{"compound": "S3 Sr2 Zn1", "space_group": "Pnma, No. 62", "system": "ε_biax = +2.4% in the (001) plane", "lab value": "S3 Sr2 Zn1 (Pnma): a = 8.458, b = 4.069, c = 16.401 Å (powder, on the paper's own axes)", "method": "PBE", "unit cell dimension a [Å]": 8.741, "lattice parameter b [Å]": 4.192, "unit-cell parameter c [Å]": 16.22, "theoretical density [g/cm^3]": 3.764, "average distance from each atom to its closest neighbor [Å]": 2.584, "minimum first-shell coordination distance d_min of S [Å]": 2.335}
{"compound": "gallium phosphide (GaP)", "space_group": "Pa-3, No. 205", "lab value": "GaP (F-43m): bulk modulus 88.7 GPa", "method": "GFN1-xTB (tight binding)", "incompressibility [GPa]": 64}
{"compound": "O7 P2 V1", "space_group": "P2_1, No. 4", "system": "ε_biax = +2.4% in the (100) plane", "method": "PBE", "maximum distance from P to its first-shell neighbors [Å]": 1.626, "relative change in the (100) interplanar spacing [%]": -0.980}
{"compound": "Al2 Co2 Cu3", "space_group": "R3m, No. 160", "method": "PET-OMat-S (machine-learned potential)", "formation energy per atom [eV/atom]": 0.02}
{"compound": "Cr2 Mg1 Se4", "space_group": "Fd-3m, No. 227", "method": "PBE", "formation energy per atom [eV/atom]": -0.74}
{"compound": "magnesium metavanadate (MgV2O6)", "space_group": "C2/m, No. 12", "system": "P = 4 GPa", "method": "HSE03", "theoretical minimum direct band gap [eV]": 3.613}
{"compound": "Mg1 S1 Se1 Zn1", "space_group": "P3m1, No. 156", "system": "P = 3 GPa", "method": "r2SCAN", "harmonic mean of the directional hole effective masses [mₑ]": 0.454}
{"compound": "tungsten triselenide (WSe3)", "space_group": "P6/mmm, No. 191", "method": "PBEsol", "formation energy per atom [eV/atom]": 0.21}
{"compound": "CaRu2HfO6", "space_group": "R32", "method": "SCAN", "net magnetization [μ_B/atom]": 0.00}
{"compound": "SnGeSi2O8", "space_group": "Immm", "system": "at 6 GPa", "method": "PBEsol", "cell volume per atom [Å^3/atom]": 9.1}
{"compound": "Hf1 O6 Sr2 Zr1", "space_group": "Amm2, No. 38", "method": "PBE", "remark": "doubtful", "harmonic mean of the directional hole effective masses [mₑ]": 1.351}
{"compound": "InAlO3", "space_group": "P63/mmc", "system": "on the lattice of InGaO3", "method": "PBE", "static εr": 12.6}
{"compound": "wurtzite gallium nitride", "lab value": "C44 105 GPa (298 K), Poisson's ratio 0.18 (single crystal, 298 K), nanoindentation hardness 15.5 GPa (wurtzite, 300 K), longitudinal speed of sound 7.8 km/s (from the single-crystal elastic constants), transverse speed of sound 4.444 km/s (single crystal, average of measured single-crystal elastic constants), Debye temperature 600 K (wurtzite)", "method": "GFN1-xTB (tight binding)", "single-crystal elastic constant C44 [GPa]": 42.48, "isotropic Poisson ratio (VRH)": 0.270, "empirically estimated Vickers hardness [GPa]": 7.990, "polycrystalline longitudinal sound velocity [km s⁻¹]": 5.598, "isotropic aggregate VS [km s⁻¹]": 3.140, "Debye temperature derived from elastic moduli [K]": 443.0}
{"compound": "Bi2 Ni2 O8 Sr1", "space_group": "R-3, No. 148", "method": "PBE+U", "formation energy per atom [eV/atom]": -1.44}
{"compound": "Pb1 S1 Se1 Zn1", "space_group": "P3m1, No. 156", "method": "PBE", "theoretical minimum direct band gap [eV]": 1.709}
{"compound": "As2 Hf1 I2 Zr1", "system": "two-dimensional structure", "method": "LDA", "theoretical band gap [eV]": 0.81}
{"compound": "Mo1 Ru1 V2", "space_group": "Fm-3m, No. 225", "system": "P = 3 GPa", "method": "SCAN", "cell volume per atom [Å^3/atom]": 13.5}
{"compound": "wurtzite BAs", "space_group": "P63mc", "method": "PBE", "static εr": 9.8}
{"compound": "Al3 In2 N8 Sc3", "space_group": "Cm, No. 8", "method": "B3LYP", "theoretical minimum direct band gap [eV]": 3.523}
{"compound": "W3Zr2Si4", "space_group": "C2/m", "method": "WC", "electronic density of states near the Fermi level (within about 0.2 eV) [states/eV per atom]": 0.564}
{"compound": "Mo1 Se1 Te1", "space_group": "R3m, No. 160", "system": "sheared by +2.25% between the [1-100] and [11-20] axes", "method": "GW (G₀W₀@PBE)", "theoretical band gap [eV]": 0.83}
{"compound": "Bi1 Ce1 Cu1", "space_group": "F-43m, No. 216", "method": "PET-OMat-S (machine-learned potential)", "frequency of the lowest Γ-point optical mode (negative values denote imaginary frequencies) [1/cm]": 112.7}
{"compound": "PtSSe", "space_group": "P3m1", "system": "+2% uniaxial strain along [1-100]", "method": "PBE+D3(BJ)", "cell volume per atom [Å^3/atom]": 18.5}
{"compound": "Ta11V2Co13", "space_group": "R-3m", "method": "PBE", "maximum local spin moment [μ_B]": 1.190}
{"compound": "lead zirconate (PbZrO3)", "space_group": "P4mm, No. 99", "method": "PBEsol", "formation energy per atom [eV/atom]": -2.59}
{"compound": "HfO2", "space_group": "P42/nmc", "system": "+0.75% biaxial strain in the (001) plane", "lab value": "unstrained HfO2 (phase not stated): band gap 5.93 eV", "method": "PBE", "theoretical band gap [eV]": 4.47}
{"compound": "Hf1 O9 Pb3 Zr2", "space_group": "Cmmm, No. 65", "method": "WC", "formation energy per atom [eV/atom]": -2.60}
{"compound": "Ag1 Al1", "space_group": "Pm, No. 6", "system": "ε_biax = -1.5% in the (001) plane", "method": "EAM (force field)", "strain energy per atom [meV per atom]": 2.508, "average of the two in-plane principal stresses (tension taken as positive) [GPa]": -1.634}
{"compound": "Ge", "space_group": "P63/mmc", "method": "PBEsol", "frequency of the lowest Γ-point optical mode (negative values denote imaginary frequencies) [1/cm]": -41.10}
{"compound": "BaSrZr2O6", "space_group": "Cmcm", "method": "r2SCAN", "cell volume per atom [Å^3/atom]": 14.4}
{"compound": "FeNiGe2", "space_group": "Pmc21", "system": "-0.75% biaxial strain in the (001) plane", "method": "PBE", "electronic density of states near the Fermi level (within about 0.2 eV) [states/eV per atom]": 0.755, "spin polarisation near the Fermi level [%]": -52.59, "maximum local spin moment [μ_B]": 1.187, "strain energy per atom [meV per atom]": 0.762, "average of the two in-plane principal stresses (tension taken as positive) [GPa]": -1.176}
{"compound": "Cd3Zn3P4", "space_group": "P-42m", "method": "PET-OMat-S (machine-learned potential)", "remark": "without LO-TO splitting", "ω_max(Γ) [1/cm]": 291}